First-principles data

Cu6PbSb in P4/mmm; PBE; density: 9.665 g/cm³; mean distance to the nearest neighbour: 2.752 Å; lattice constant a: 3.926 Å; lattice constant c: 7.917 Å; mean distance from the Cu site to its 12 nearest neighbours: 2.784 Å
orthorhombic Au₄CuIn₂Sn in Pmm2, at a pressure of 4 GPa; r2SCAN; longest distance from In to its first shell of neighbours: 3.611 Å; change in volume: -4.299 %
Al2O3 in R3m, +2.4% uniaxial strain along [0001], other dimensions held; HSE06@PBE; theoretical smallest direct gap: 5.598 eV; vs experimental value: unstrained Al2O3 (α, R-3c): band gap 8.8 eV (direct)
orthorhombic ordered PbS₀.₂₅Se₀.₇₅ in Pmmm; r2SCAN (remark: doubtful: it includes the strain energy of another functional's geometry); formation energy: -0.7 eV per atom
rhombohedral BiSSbTe₂ in R3m; LDA; elastic constant C33: 67.01 GPa; elastic constant C44: 45.04 GPa; Poisson's ratio (Hill average): 0.260
hexagonal Pb₂W in P6₂22, biaxially strained by -2% in the (0001) plane; PBEsol; strain normal to the (0001) plane: 1.735 %
cubic FeMnO₆Y₂ in Fm-3m; PBE; magnetic moment: 0.7 μB per atom
hexagonal PbTe₂Zn in P-6m2; rev-vdW-DF2 (remark: doubtful); lattice constant c: 18.71 Å
HfAg3 in Pm-3m; PBE; density of states within about 0.2 eV of the Fermi level: 1.166 states/eV per atom; mean Fermi velocity: 3.352 10⁵ m/s; shear modulus (Hill average): 23.48 GPa; Young's modulus (Hill average): 65.49 GPa; elastic constant C11: 117.9 GPa; elastic constant C12: 96.24 GPa
tetragonal FeHfLiO₄ in I-4m2; PBE+U; magnetic moment: 0.0 μB per atom
monoclinic Se₅TaV in Pm, +2% equibiaxial strain in (001), other strain components zero; PBE+D3(BJ) (remark: doubtful: the gap is so narrow that the bands may be inverted); hole mass (harmonic mean over directions): 1.466 m_e
monoclinic N₈PbSi₅ in Pm; HSE06@PBE; theoretical smallest direct gap: 3.019 eV
PbFCl in P63/mmc; HSE06; theoretical band gap: 4.6 eV; vs experimental value: PbFCl (P4/nmm): optical gap 4.59 eV (single crystal, transmission edge)
alpha-CuInSe₂, biaxially strained by +1.5% in the (001) plane; PBEsol; lattice constant a: 5.849 Å; lattice constant c: 11.37 Å; density: 5.746 g/cm³; mean distance to the nearest neighbour: 2.457 Å; shortest distance from Se to its first shell of neighbours: 2.401 Å; longest distance from Se to its first shell of neighbours: 2.626 Å; vs experimental value: unstrained CuInSe2 (chalcopyrite, I-42d): density 5.77 g/cm³; unstrained CuInSe2 (tetragonal, I-42d): a = 5.784 Å
cubic CdCu in Pm-3m, biaxially strained by +1.5% in the (001) plane; optB88-vdW; volume: 16 Å³ per atom
monoclinic Al₅CoCu₃ in P2/m; r2SCAN; magnetic moment: 0.2 μB per atom
trigonal ordered In₀.₅Al₁.₅BN₃ in P3m1; PBEsol; hole mass (harmonic mean over directions): 0.705 m_e
trigonal C₂Hf₂NTi in P3m1; PET-MAD-S 1.6 (machine-learned potential); volume: 11 Å³ per atom
BaAl2TiO6 in R32; SevenNet-0+D3(BJ) (machine-learned potential); lowest optical phonon at the zone centre (negative if imaginary): -300.2 cm⁻¹
tetragonal CoGaNiTi in P4mm; r2SCAN; magnetic moment: 0.3 μB per atom
rhombohedral AlFeO₃ in R32, at a pressure of 6 GPa; PBEsol; lowest optical phonon at the zone centre (negative if imaginary): 220.5 cm⁻¹
orthorhombic Mg₃W₂ in Fmmm, using the W₂Al₃ cell parameters; PBE; density of states within about 0.2 eV of the Fermi level: 0.429 states/eV per atom
tetragonal Li₃PTe₄ in I-42m; PET-OMAD-S (machine-learned potential) (remark: doubtful: it relaxed to a cell whose proportions differ from the given one's by over 8%); formation energy: -0.4 eV per atom
rhombohedral PtS₈Sn₃ in R-3m; PBE; elastic constant C13: 19.45 GPa; elastic constant C33: 97.40 GPa; elastic constant C44: 25.18 GPa